Calculated properties

SrZn<sub>2</sub>N<sub>2</sub> (P-3m1), V<sub>Zn</sub><sup>0</sup> defect by r2SCAN → change of the net moment by a vacancy 0.00 μB
Sc<sub>11</sub>W<sub>12</sub>MoO<sub>48</sub> (P2/m) by r2SCAN+U → volume 11.7 Å³/atom
Ag<sub>16</sub>Cu<sub>8</sub>PdP<sub>7</sub>Se<sub>32</sub> (P1) by r2SCAN → energy of formation -0.15 eV/atom
NiCo<sub>3</sub>Sb<sub>3</sub>S<sub>5</sub> (R3) by r2SCAN → net moment 0.17 μB/atom
CuCd<sub>2</sub>GaSe<sub>4</sub> (I-42m) by r2SCAN+rVV10 → elongation of the equilibrium shape 1.07, flatness of the equilibrium shape 1, share of the equilibrium shape on its main form of face 54 %, mean surface energy of the equilibrium shape 0.52 J/m², formation energy of a 5 nm particle -0.518 eV per atom, sphericity of the equilibrium shape 0.93
Sc<sub>2</sub>Hf<sub>3</sub>BN<sub>4</sub> (C2/m) by r2SCAN → shear modulus 179 GPa, Young's modulus 425 GPa
SrPdIn<sub>6</sub> (P4/mmm) by r2SCAN → shear modulus 21 GPa, Young's modulus 55 GPa
Cu<sub>3</sub>WO<sub>6</sub> (Pa-3) by r2SCAN → energy of formation -1.36 eV/atom
La<sub>2</sub>Sc<sub>2</sub>Ge<sub>2</sub>O (I4/mmm) by r2SCAN+rVV10 → volume 21.6 Å³/atom
(11-20)-oriented MgZnSn surface (P6<sub>3</sub>mc) by r2SCAN → work function 4.22 eV
Al<sub>2</sub>WO<sub>6</sub> (P4<sub>2</sub>/mnm) by r2SCAN+rVV10 → energy of formation -2.91 eV/atom
HfZnGe2 (P4/nmm), (001) surface by r2SCAN → surface energy 1.19 J/m2
Zr<sub>4</sub>Cu<sub>2</sub>N (Fd-3m) by r2SCAN → density 7.24 g/cm³, energy above competing phases -1 meV/atom, cohesive energy 5.76 eV/atom, states at Fermi level 0.68 per eV per atom
Ca3Ru2O7 (Cmc21), (100) surface by r2SCAN → adsorption energy of H by r2SCAN -0.428 eV, adsorption energy of CO by r2SCAN -0.72 eV, adsorption energy of H less that of CO by r2SCAN 0.29 eV
orthorhombic BeSiN<sub>2</sub> by HSE06+D3 → volume 8.1 Å³/atom; vs measured: volume = 8.36 Å³/atom (diffraction)
Zn<sub>2</sub>GeSiP<sub>4</sub> (I-4) by r2SCAN → density 3.80 g/cm³, energy above competing phases 0 meV/atom, cohesive energy 3.48 eV/atom
In<sub>2</sub>(CN<sub>2</sub>)<sub>3</sub> (R-3c) by G0W0 with the Bethe-Salpeter equation (from r2SCAN) → computed optical gap by G0W0 and the Bethe-Salpeter equation 3.69 eV, energy of the lowest direct exciton by G0W0 and the Bethe-Salpeter equation 3.69 eV, computed binding energy of the exciton that the optical gap counts 0.57 eV
La3Ir2B2N3 (I4/mmm) by r2SCAN → shear modulus 75 GPa, Young's modulus 198 GPa
Bi<sub>2</sub>WO<sub>6</sub> (Aea2) by r2SCAN+rVV10 → density-of-states mass of the electrons 2.92 mₑ, density-of-states mass of the holes 5.68 mₑ, electrons' least distance to the next band, among the states near their edge 0.99 eV, electron mass in the lightest direction 0.68 mₑ, electron mass in the heaviest direction 47.29 mₑ, distance from the electrons' edge to the other spin's 0.00 eV
Bi<sub>2</sub>SiO<sub>5</sub> (Cmc2<sub>1</sub>) by r2SCAN (remark: without LO-TO splitting) → top optical phonon 1032 cm-1
BiSbS3 (Pnma) by r2SCAN+rVV10 → volume 25.0 Å³/atom
Ti3NbC (C2/m), interstitial C by r2SCAN → binding energy of one added C atom 1.80 eV, volume that one added C atom takes up 6.2 Å³, change of the cell's net moment with one C atom added 0.00 μB
Ta<sub>2</sub>WRe (Fm-3m) by r2SCAN → shear modulus 126 GPa, Young's modulus 328 GPa
LuPt<sub>2</sub>Si<sub>2</sub> (I4/mmm) by r2SCAN → volume 16.7 Å³/atom; vs measured: volume = 16.67 Å³/atom (diffraction)